Computed values

Q: What does GGA-PBE give for TiSi (Cmmm) (-1% biaxial strain in the (001) plane) (remark: without LO-TO splitting)?
A: The highest Γ-point phonon frequency is 353 cm-1.

Q: What does PET-OMat-S (machine-learned potential) give for monoclinic SnZrGe₃SiN₈ (Pm, no. 6) (remark: without LO-TO splitting)?
A: The highest Γ-point phonon frequency is 887 cm-1.

Q: What does SevenNet-l3i5 (machine-learned potential) give for Fe3Co3Zn2C2 (P4mm) (remark: without LO-TO splitting)?
A: The highest Γ-point phonon frequency is 724 cm-1.

Task: estimate the PET-OMat-S (machine-learned potential) result for trigonal niobium molybdenum nitride NbMoN₂ (P3̄m1, no. 164) (remark: without LO-TO splitting).
Answer: highest Γ-point phonon frequency 506 cm-1

Q: What does PET-OMAD-S (machine-learned potential) give for cubic SrFCl (F4̄3m, no. 216) (remark: without LO-TO splitting)?
A: The highest Γ-point phonon frequency is 229 cm-1.

Q: What does r²SCAN give for RuB2 (Pmmn) (remark: without LO-TO splitting)?
A: The highest Γ-point phonon frequency is 828 cm-1.

Q: What does GGA-PBE give for SnSiC2 (P-4m2) (remark: without LO-TO splitting)?
A: The highest Γ-point phonon frequency is 690 cm-1.

Task: estimate the PET-OMAD-S (machine-learned potential) result for Co4GeSi3 (R3) (at 1.5 GPa) (remark: without LO-TO splitting).
Answer: highest Γ-point phonon frequency 425 cm-1

Q: What does GGA-PBE give for trigonal CdMgSSe (P3m1, no. 156) (+2.4% biaxial strain parallel to (101̄0), zero out-of-plane strain) (remark: without LO-TO splitting)?
A: The highest Γ-point phonon frequency is 269 cm-1.

Task: estimate the GGA-PBEsol result for cubic barium metastannate (Pm3̄m, no. 221) (starting from the Pm-3m structure) (remark: without LO-TO splitting).
Answer: highest Γ-point phonon frequency 605 cm-1
In experiments on BaSnO3 (Pm-3m), the highest zone-centre phonon is 723 cm⁻¹ (cubic perovskite, single crystal, LO3 mode, flux-grown, far-IR spectroscopy).

Task: estimate the GGA-PBEsol result for Nb₂CP MAX phase (remark: without LO-TO splitting).
Answer: highest Γ-point phonon frequency 629 cm-1

Task: estimate the GGA-PBEsol result for tetragonal barium triselenide (P4̄2₁m, no. 113) (+1.5% equibiaxial strain in (001)) (remark: without LO-TO splitting).
Answer: highest Γ-point phonon frequency 239 cm-1

Task: estimate the GFN1-xTB (tight binding) result for In2PAs (P-4m2) (+2.4% biaxial strain in the (001) plane, other dimensions held) (remark: without LO-TO splitting).
Answer: highest Γ-point phonon frequency 301 cm-1

Task: estimate the GGA-PBE result for CdZnO2 (P3m1) (+0.5% biaxial strain in the (0001) plane) (remark: without LO-TO splitting).
Answer: highest Γ-point phonon frequency 504 cm-1

Q: What does PBE+D3(BJ) give for Ba2AgSb (Fm-3m) (-0.5% biaxial strain in the (110) plane) (remark: without LO-TO splitting)?
A: The highest Γ-point phonon frequency is 100 cm-1.

Q: What does GGA-PBEsol give for cubic gallium monoarsenide (Fm3̄m, no. 225) (lattice fixed to that of InAs) (remark: without LO-TO splitting)?
A: The highest Γ-point phonon frequency is 34 cm-1.
Measurements on unstrained GaAs (F-43m) find a highest zone-centre phonon of 269 cm⁻¹ (far-infrared ellipsometry).